First-principles data

[HSE] tetragonal AgCuAsO4 (space group I-4), strained +3% in shear between [100] and [001] (remark: without LO-TO splitting): highest Γ-point phonon frequency = 836 cm^-1
[GGA-PBEsol] tetragonal HfAuCu (space group P4/nmm) (remark: without LO-TO splitting): highest Γ-point phonon frequency = 195 cm^-1
[GGA-PBEsol] TiCrNiAl (space group F-43m) (remark: without LO-TO splitting): highest Γ-point phonon frequency = 334 cm^-1
[r²SCAN] tetragonal BaCu2O2 (space group I4_1/amd), strained +2.25% in shear between [001] and [100] (remark: without LO-TO splitting): highest Γ-point phonon frequency = 613 cm^-1
[rVV10] Zn2Al2Se5 (space group P-3m1) (remark: without LO-TO splitting): highest Γ-point phonon frequency = 440 cm^-1
[SevenNet-l3i5 (machine-learned potential)] Hf2TaV3N6 (space group R32) (remark: without LO-TO splitting): highest Γ-point phonon frequency = 781 cm^-1
[r²SCAN] tetragonal In2SbSe (space group P4/mmm), using the In2SbTe cell parameters (remark: without LO-TO splitting): highest Γ-point phonon frequency = 131 cm^-1
[GGA-PBEsol] monoclinic CsAlSe2 (space group C2/c) (remark: without LO-TO splitting): highest Γ-point phonon frequency = 434 cm^-1
[rVV10] monoclinic TeBr3 (space group Cm), P = 1.5 GPa (remark: without LO-TO splitting): highest Γ-point phonon frequency = 212 cm^-1
[GGA-PBEsol] monoclinic BaSbO3 (space group C2/m) (remark: without LO-TO splitting): highest Γ-point phonon frequency = 568 cm^-1 [measured: BaSbO3 (breathing-distorted cubic perovskite, Fm-3m): highest zone-centre phonon = 672 cm⁻¹ (powder, Raman scattering)]
[r²SCAN] cubic MgPtIn (space group F-43m) (remark: without LO-TO splitting): highest Γ-point phonon frequency = 231 cm^-1
[GGA-PBEsol] Ta2Co (space group I4/mcm), +1% biaxial strain in the (110) plane (remark: without LO-TO splitting): highest Γ-point phonon frequency = 322 cm^-1
[GGA-PBEsol] tetragonal Zr2MoAu (space group P4/mmm), strained +2.25% in shear between [100] and [001] (remark: doubtful: differences from other cells or methods may come from unequal k-meshes, smearings or other settings; without LO-TO splitting): highest Γ-point phonon frequency = 230 cm^-1
[r²SCAN] monoclinic ordered PbCdS1.5Te0.5 (space group Cm), +0.8% uniaxial deformation along [010] (remark: doubtful: this method may have relaxed the cell to another structure than the given one; without LO-TO splitting): highest Γ-point phonon frequency = 231 cm^-1
[HSE] CsHO (space group Cmc21) (remark: without LO-TO splitting): highest Γ-point phonon frequency = 3754 cm^-1
[PET-MAD-S 1.6 (machine-learned potential)] Ba2LaZrO6 (space group C2/m), at 4 GPa (remark: without LO-TO splitting): highest Γ-point phonon frequency = 671 cm^-1